DFT results

| compound | symmetry | case | functional | remark | result | expt. |
|---|---|---|---|---|---|---|
| Ba2 In1 Nb1 O6 | #123 | under 3 GPa pressure | PBEsol | - | calculated band gap 0.0 eV | - |
| ordered GeS<sub>1.5</sub>Se<sub>0.5</sub> | #156 | - | vdW-DF-C09 | - | volume 20 Å^3/atom | - |
| CsCl-type TiRu | - | - | PBE | - | volume 15 Å^3/atom | volume = 14.42 Å³/atom (diffraction) |
| Hf1 O5 W1 | #31 | under 8 GPa pressure | r2SCAN | - | cell parameter a 3.787 Å; lattice parameter b 3.864 Å; c 13.04 Å; calculated density 7.700 g cm⁻³; mean nearest-neighbour distance 1.876 Å; shortest W–X distance (X in the first shell) 1.769 Å | - |
| ordered In<sub>1.5</sub>Ga<sub>0.5</sub>O<sub>3</sub> | #146 | (0001)-plane biaxial strain: +2%, cell clamped out of plane | MACE-MPA-0 (machine-learned potential) | - | strain energy per atom 11.90 meV/atom; mean biaxial stress (tension positive) 7.406 GPa | - |
| Ag3 Br2 F1 | #164 | - | SevenNet-0 (machine-learned potential) | - | volume 21 Å^3/atom | - |
| Hf1 Pt1 Si1 | #216 | - | rev-vdW-DF2 | - | volume 19 Å^3/atom | Hf1 Pt1 Si1 (Pnma): volume = 15.91 Å³/atom (diffraction) |
| zinc metastannate (ZnSnO<sub>3</sub>) | #155 | -1.2% isotropic strain within the (0001) plane | LDA | - | hole conductivity effective mass (directional harmonic mean) 1.644 m_0 | - |
| Au1 Ti1 | #221 | lattice fixed to that of TiPd | r2SCAN | - | magnetic moment 0.5 Bohr magnetons per atom | - |
| Hf1 S1 Se1 | - | 2D slab | vdW-DF-C09 | - | softest optical mode frequency at q = 0 (negative if unstable) 107.6 cm-1 | - |
| ordered Sn<sub>0.5</sub>Si<sub>0.5</sub>O<sub>2</sub> | #65 | - | GW (G0W0@PBE) | - | calculated band gap 4.2 eV | - |
| Nb1 Y1 | #221 | - | PBEsol | - | volume 22 Å^3/atom | - |
| arsenic pentafluoride (AsF<sub>5</sub>) | #87 | +0.8% isotropic strain within the (001) plane | PBE+D3(BJ) | doubtful | volume 14 Å^3/atom | unstrained AsF5 (P63/mmc): volume = 15.42 Å³/atom (diffraction) |
| Fe1 O6 Sr2 Ti1 | #123 | - | r2SCAN+rVV10 | - | magnetic moment 0.4 Bohr magnetons per atom | - |
| Fe1 Mn1 Ni1 Pt1 | #156 | - | PBEsol | doubtful | magnetic moment 0.1 Bohr magnetons per atom | - |
| Li4 O10 Ti1 V3 | #115 | - | PBE+U | - | formation energy -2.6 eV atom⁻¹ | - |
| Ag3 Bi1 Ga1 Ni3 | #25 | under 2.5 GPa pressure | PBEsol | - | maximum first-shell bond length around silver 2.968 Å; ΔV/V<sub>0</sub> -2.552 % | - |
| BaZrSe3 | P63/mmc | on the lattice of BaZrS3 | PBE | - | mean nearest-neighbour distance 2.820 Å; ⟨d⟩ from the Se site to its 2 NNs 2.658 Å | - |
| Au1 Cu1 Sn2 | #164 | ε_[1-100] = -1.5%, uniaxial | PBEsol | - | cell parameter a 4.196 Å; c 5.240 Å; calculated density 10.22 g cm⁻³; mean nearest-neighbour distance 2.664 Å; shortest Cu–X distance (X in the first shell) 2.620 Å; maximum first-shell bond length around copper 2.721 Å | unstrained Au1 Cu1 Sn2 (P-3m1): a = 4.26, c = 5.269 Å (single crystal, X-ray diffraction) |
| CdI2-type tin diselenide | - | ε_[1-100] = -2.25%, uniaxial | PET-OMat-S+D3(BJ) (machine-learned potential) | - | volume 25 Å^3/atom | unstrained SnSe2 (P-3m1): volume = 25.74 Å³/atom (diffraction) |
| NbTaN2 | P-6m2 | - | MACE-MPA-0 (machine-learned potential) | - | B<sub>0</sub> 404 GPa | - |
| antimony sulfoiodide (SbSI) | #62 | +2% isotropic strain within the (001) plane | r2SCAN+rVV10 | - | calculated band gap 1.8 eV | unstrained SbSI (Pnma): band gap = 1.88 eV |
| C1 N2 Zr3 | #12 | ε_[100] = +1%, uniaxial | PBE | - | maximum first-shell bond length around carbon 2.338 Å; average strain perpendicular to the loading direction -0.231 % | - |
| Ta2Se8I | I422 | - | PBE | - | cell parameter a 9.789 Å; c 12.98 Å; calculated density 5.984 g cm⁻³; mean nearest-neighbour distance 2.545 Å | a = 9.531, c = 12.824 Å (295 K) |
| cubic RbPbI3 | Pm-3m | - | PBEsol | - | average electron effective mass 0.15 m_0 | - |
| Ag2 Co1 Cu1 | #40 | - | PBEsol | - | magnetic moment 0.4 Bohr magnetons per atom | - |
| Zn6SSe5 | R3 | - | r2SCAN | - | formation energy -0.9 eV atom⁻¹ | - |
| Ge2SbGaTe5 | P3m1 | +2.4% uniaxial strain along [0001] | LDA | - | calculated band gap 0.0 eV | - |
| Cu1 Li1 Na2 Se2 | #187 | -1% isotropic strain within the (0001) plane | SevenNet-l3i5 (machine-learned potential) | without LO-TO splitting | highest-frequency Γ mode without LO–TO splitting 440 cm-1 | - |
| C1 Na2 Se1 Zn2 | #99 | uniaxially strained by +3% along [110], zero transverse strain | PET-OMat-S (machine-learned potential) | - | strain energy per atom 4.190 meV/atom; stress along the uniaxial loading direction (positive for tension) 2.419 GPa | - |
| B2 Fe3 Pd1 | #42 | - | PBEsol | - | calculated band gap 0.0 eV | - |
| WCrO6 | P4/mmm | -1% biaxial strain in the (001) plane | PBE | - | volume 13 Å^3/atom | - |